O5 Sr2 W1 [C2/c, No. 15], +1.2% (001) biaxial strain by HSE06 → calculated band gap 3.72 eV; vs experiment: unstrained O5 Sr2 W1 (Pna21): band gap 4.0 eV (powder, UV-vis diffuse reflectance)